{"formula": "β-SnSe", "sg": "#63", "case": "(010) plane strained biaxially by +1.5%, remaining dimensions unchanged", "xc": "rev-vdW-DF2", "mean nearest-neighbour distance [angstrom]": 2.732, "shortest Sn nearest-neighbour distance [angstrom]": 2.732, "longest Sn bond length in the first coordination shell [angstrom]": 3.068}
{"formula": "rhombohedral LuOF", "sg": "#166", "xc": "DFT-PBEsol", "cell volume per atom [Å³ per atom]": 12.6}
{"formula": "rhombohedral ScInO3", "sg": "#148", "xc": "DFT-PBEsol", "reciprocal of the direction-averaged inverse hole effective mass [mₑ]": 2.378, "Hill shear modulus [GPa]": 62.20, "Young's modulus (Voigt–Reuss–Hill average) [GPa]": 162.4, "elastic modulus C11 [GPa]": 272.3, "elastic modulus C12 [GPa]": 123.6}
{"formula": "rock-salt ZrN", "sg": "Fm-3m", "expt.": "shear modulus = 160 GPa, Young's modulus = 510 GPa (fcc), C11 = 471 GPa (rock salt), C12 = 88 GPa (295 K, neutron scattering)", "xc": "DFT-PBE", "average DOS within approximately ±0.2 eV of the Fermi level [states/eV per atom]": 0.336, "average vF [10⁵ m/s]": 10.11, "Hill shear modulus [GPa]": 154.4, "Young's modulus (Voigt–Reuss–Hill average) [GPa]": 384.9, "elastic modulus C11 [GPa]": 544.1, "elastic modulus C12 [GPa]": 106.9}
{"formula": "tetragonal ordered Sn0.25Ge0.75", "sg": "#115", "case": "(100) plane strained biaxially by +2%, remaining dimensions unchanged", "xc": "DFT (LDA)", "remark": "without LO-TO splitting", "highest-frequency Γ mode without LO–TO splitting [cm-1]": 252}
{"formula": "SbGa2N2As", "sg": "I-4m2", "xc": "PBE+D3(BJ)", "ΔEf [eV per atom]": 0.26}
{"formula": "cubic perovskite PbSnO3", "xc": "DFT (LDA)", "remark": "without LO-TO splitting", "highest-frequency Γ mode without LO–TO splitting [cm-1]": 710}
{"formula": "PtTe2", "case": "sheet, +2.25% uniaxial strain along the shortest lattice vector, other dimensions fixed", "xc": "PBE0@PBE", "theoretical minimum vertical band gap [eV]": 1.762}
{"formula": "orthorhombic Pb2TiSnO6", "sg": "#25", "xc": "MACE-MPA-0 (machine-learned potential)", "wavenumber of the lowest-lying optical phonon at the Brillouin zone centre (negative if imaginary) [cm-1]": -156.8}
{"formula": "Co3Ni4Ge4", "sg": "P3m1", "case": "-1% biaxial strain in the (11-20) plane", "xc": "DFT-PBEsol", "cell volume per atom [Å³ per atom]": 11.7}
{"formula": "rhombohedral TiAgAl2", "sg": "#160", "xc": "BLYP", "cell volume per atom [Å³ per atom]": 17.8}
{"formula": "tetragonal BiTaO4", "sg": "#141", "case": "[001] axis strained uniaxially by -3%", "expt.": "unstrained BiTaO4 (Pnna): volume = 13.72 Å³/atom (diffraction)", "xc": "PET-OMAD-S+D3(BJ) (machine-learned potential)", "cell volume per atom [Å³ per atom]": 15.2}
{"formula": "cubic NbZn2", "sg": "#227", "xc": "r²SCAN+SOC", "Hill shear modulus [GPa]": 96.52, "Young's modulus (Voigt–Reuss–Hill average) [GPa]": 240.1, "elastic modulus C11 [GPa]": 292.9, "elastic modulus C12 [GPa]": 87.72, "elastic modulus C44 [GPa]": 92.66, "Voigt-Reuss-Hill Poisson ratio ν_VRH": 0.244}
{"formula": "monoclinic ordered Ge0.5Si0.5O2", "sg": "#5", "case": "under biaxial strain of -3.6% in the (001) plane", "xc": "MACE-MPA-0 (machine-learned potential)", "cell volume per atom [Å³ per atom]": 15.5}
{"formula": "rhombohedral ordered In0.8Al0.2N", "sg": "#166", "xc": "SevenNet-l3i5 (machine-learned potential)", "ΔEf [eV per atom]": 0.06}
{"formula": "monoclinic PtNi3GeSi3", "sg": "#6", "case": "under biaxial strain of +2.4% in the (010) plane", "xc": "DFT-PBEsol", "lattice constant a [angstrom]": 5.359, "b-axis length [angstrom]": 3.333, "c lattice constant [angstrom]": 5.878, "crystallographic density Dx [g/cm3]": 8.351, "mean nearest-neighbour distance [angstrom]": 2.332, "shortest Ge nearest-neighbour distance [angstrom]": 2.373}
{"formula": "monoclinic MgGeTe3", "sg": "#6", "xc": "PBE0", "remark": "doubtful: the step to a band edge, which was taken from another method's bands, may not hold here", "theoretical minimum vertical band gap [eV]": 1.602}
{"formula": "Ga2Al2SiO8", "sg": "Cm", "case": "+1.5% biaxial strain in the (001) plane, other dimensions held", "xc": "mBJ", "electron effective mass [mₑ]": 0.43}
{"formula": "SnSrTi2O6", "sg": "Fm-3m", "xc": "DFT-PBE", "theoretical band gap [eV]": 1.44}
{"formula": "orthorhombic Ca3Gd2Co17Ge8", "sg": "#38", "xc": "PBE+U", "ΔEf [eV per atom]": -0.24}
{"formula": "monoclinic Li4ScNbN4", "sg": "#10", "case": "in the unit cell of Li4YNbN4", "xc": "DFT-PBEsol", "mean nearest-neighbour distance [angstrom]": 2.078, "average of the 6 shortest interatomic distances from the Sc site [angstrom]": 2.274}
{"formula": "rhombohedral ordered Ga0.8Al0.2P", "sg": "#160", "case": "under biaxial strain of -0.75% in the (0001) plane", "xc": "DFT (LDA)", "electron effective mass [mₑ]": 0.38}
{"formula": "trigonal NiAgIn", "sg": "#156", "case": "[1-100] axis strained uniaxially by -1%", "xc": "CHGNet 0.3.0 (machine-learned potential)", "cell volume per atom [Å³ per atom]": 16.7}
{"formula": "TaAsBr", "sg": "R3m", "case": "at 1 GPa", "xc": "PBE+D3(BJ)", "lattice constant a [angstrom]": 3.164, "c lattice constant [angstrom]": 42.01, "crystallographic density Dx [g/cm3]": 9.186, "mean nearest-neighbour distance [angstrom]": 2.674, "average of the 3 shortest interatomic distances from the Br site [angstrom]": 2.653}